Simulation summary

PBE+D3 run on AlBN2 [Pmc21], Hg substituting for Al, 12.5% Hg finished: calculated largest Eg near the Fermi energy = 3.279 eV, calculated energy separation between the highest filled and lowest empty states = 0.000 eV
HSE03 run on TiMo3S8 [P-6m2] finished: calculated energy separation between the highest filled and lowest empty states = 0.015 eV
r2SCAN+D3(BJ) run on InGaNAs [R3m] finished: near-Fermi-level density of states (DOS, window half-width ≈ 0.2 eV) = 0.262 states/eV per atom
DFT (LDA) run on PbBi2Te4 [R3m], neutral antisite Bi on the Pb sublattice, pure-element reservoirs, 28-atom supercell (remark: doubtful: it includes the strain energy of another functional's geometry) finished: energy of formation = 0.52 eV
RPBE run on AlIn2Ga3As6 [P31m], (10-10) facet, thickness t = 12.3 Å (remark: doubtful: it includes the strain energy of another functional's geometry) finished: specific surface energy = 0.35 J/m2
vdW-DF-C09 run on Ba3GaN3 [P63/m], (0001) facet, thickness t = 14.2 Å (remark: doubtful: it includes the strain energy of another functional's geometry) finished: specific surface energy = 0.68 J/m2
PBE0@PBE run on W2S3Se [P2/m], sheet, 1-layer-thick film finished: calculated VBM–CBM gap = 3.06 eV
RPBE run on rock-salt CaSe [Fm-3m], (001) facet, thickness t = 17.9 Å finished: EA = 2.18 eV [experiment: CaSe (Fm-3m): electron affinity = 2.32 eV (temperature dependence of conductivity and thermionic emission)]
DFT-PBEsol run on TiSiGe [P2/c], neutral vacant Si site, 24-atom supercell finished: near-Fermi-level density of states (DOS, window half-width ≈ 0.4 eV) = 0.526 states/eV per atom
DFT-PBE run on zircon (ZrSiO4), (110) facet, thickness t = 9.4 Å (remark: doubtful: it includes the strain energy of another functional's geometry) finished: specific surface energy = 1.08 J/m2
PBE+D3(BJ)+SOC run on AlAg3 [Pm-3m] finished: near-Fermi-level density of states (DOS, window half-width ≈ 0.4 eV) = 0.303 states/eV per atom
DFT-PBE run on TaSiC2 [P63mc], (10-10) surface, 8.3 Å film (remark: doubtful: it includes the strain energy of another functional's geometry) finished: specific surface energy = 1.69 J/m2
DFT-r2SCAN run on Ga2Al2AsSb3 [Pm], Pb substituting for Al (next to 1 As and 3 Sb), dopant: Pb, 12.5% finished: cell length a = 7.032 angstrom, b lattice parameter = 4.273 angstrom, unit cell dimension c = 7.463 angstrom, mean dopant–neighbour distance over the 4 closest atoms = 2.897 angstrom, relative change in mean atomic volume = 2.116 %
DFT-r2SCAN run on HfVN2 [P-6m2], neutral H interstitial defect, 32-atom supercell finished: maximum change in position of a host atom = 0.162 angstrom
DFT-PBE run on L10 NiPt, neutral H interstitial defect, 32-atom supercell finished: near-Fermi-level density of states (DOS, window half-width ≈ 0.4 eV) = 1.395 states/eV per atom, spin polarisation of the electronic states near the Fermi level = -42.48 %, total spin magnetic moment of the cell = 16.64 μB, maximum site-projected spin moment = 0.753 μB
Stillinger-Weber (force field) run on MoW2S3Te3, sheet (remark: doubtful: the cell and its end members may not have kept one structure) finished: mixing enthalpy ΔH_mix with respect to WSTe and MoSTe in the same 2D structure = -0.008 meV atom⁻¹